Simulation summary

According to r²SCAN+U, CoTiF<sub>8</sub> (space group Cm) has a largest local moment of 3.24 μB, a saturation magnetic polarisation J<sub>s</sub> of 0.00 T and an energy change from FM to the most stable non-FM ordering of -137 meV per magnetic atom.
At the PBEsol+DMFT at 600 K with a fixed double counting level, CoNiSb2 (space group P-3m1) (double counting: fixed, kelvin: 600) shows a smaller of the magnetic-ion shares of the valence and conduction band edge states in DMFT, taken as 0 when no gap exists or a wide band sets it of 0.0 %.
According to HSE06+D3, LaIrI (space group P-3m1) has a formation energy from the elements of -1.18 eV/atom.
According to r²SCAN+rVV10, Bi<sub>2</sub>Cd<sub>3</sub>I<sub>12</sub> (space group P622) has an average volume per atom of 63.1 Å^3/atom.
At the r²SCAN+U+rVV10 level, Tl<sub>3</sub>CrCl<sub>5</sub> (space group I4/mcm) shows a calculated band gap of 1.18 eV.
According to PBE, lithium tetrathioantimonate (space group P-43m) has a magnetic moment per atom of 0.00 μ_B/atom.
At the r2SCAN level, CuMnTeI (space group I2<sub>1</sub>2<sub>1</sub>2<sub>1</sub>) shows an average volume per atom of 29.6 Å^3/atom.
At the r2SCAN level, Sr<sub>2</sub>PtIrO<sub>5</sub> (space group P4/m) (no spin) shows a theoretical density of 8.69 g cm⁻³, a crystal binding energy relative to isolated atoms of 5.16 eV/atom and a total density of states (TDOS) at E<sub>F</sub> of 0.319 per eV per atom.
At the PBE level, Rb<sub>2</sub>OsO<sub>5</sub> (space group P6<sub>3</sub>/mmc) shows a theoretical density of 4.39 g cm⁻³, an energy relative to the most stable decomposition products of -76 meV atom⁻¹ and a crystal binding energy relative to isolated atoms of 4.58 eV/atom.
At the r2SCAN level, Th<sub>3</sub>Sn<sub>2</sub>N (space group P4/mbm) shows a B<sub>0</sub> of 98 GPa.
Experimentally, Na2Nb4O11 (C2/c) has a volume of 12.01 Å³/atom (diffraction). According to r²SCANh, Na<sub>2</sub>Nb<sub>4</sub>O<sub>11</sub> (space group P1) has an average volume per atom of 12.1 Å^3/atom.
At the r²SCAN+rVV10 level, TlMg<sub>4</sub>AsSe<sub>4</sub> (space group R3m) shows an average volume per atom of 27.0 Å^3/atom.
At the r²SCAN fit to orders, Monte Carlo level, BaRu2O6 (space group P-31m) (transition: Néel) shows a T_N (fit to magnetic configurations) of 375 K.
At the r2SCAN level, Pt<sub>2</sub>CuGa<sub>4</sub> (space group P4/mmm) shows a magnetic moment per atom of 0.00 μ_B/atom.
At the r2SCAN level, RbYbI3 (space group Pnma) shows a magnetic moment per atom of 0.00 μ_B/atom.
According to r2SCAN, full-Heusler Ru<sub>2</sub>TiGe has a magnetic moment per atom of 0.00 μ_B/atom.
When AgFeO2 (R-3m) is measured, the volume is 12.39 Å³/atom (diffraction). At the r²SCAN+U level, 3R-silver iron oxide shows an average volume per atom of 12.5 Å^3/atom.
At the r²SCAN+U level, Cd<sub>2</sub>VO<sub>3</sub>(PO<sub>4</sub>) (space group Cm) shows a calculated minimum direct energy gap of 3.37 eV.
At the PBE level, Hf<sub>2</sub>TiVMo<sub>2</sub> (space group P222<sub>1</sub>) shows a B<sub>0</sub> of 156 GPa.
According to r2SCAN, Y3Pt2Sn3 (space group Cmcm) has an average volume per atom of 23.4 Å^3/atom.
At the r2SCAN level, GdReB<sub>2</sub> (space group Pnma) shows a magnetic moment per atom of 1.75 μ_B/atom.
At the r²SCAN+U level, K2FeO(PO4) (space group P21) shows a largest local moment of 3.70 μB, a saturation magnetic polarisation J<sub>s</sub> of 0.00 T and an energy change from FM to the most stable non-FM ordering of -204.3 meV per magnetic atom.
At the r²SCAN+rVV10 level, KNaPbCl<sub>6</sub> (space group P2<sub>1</sub>) (remark: the crystal is unstable) shows a reaction energy for Cl<sub>2</sub> evolution of 0.07 eV per molecule.
At the HSEsol level, CsHgAs (space group P6<sub>3</sub>/mmc) shows a formation energy from the elements of -0.43 eV/atom.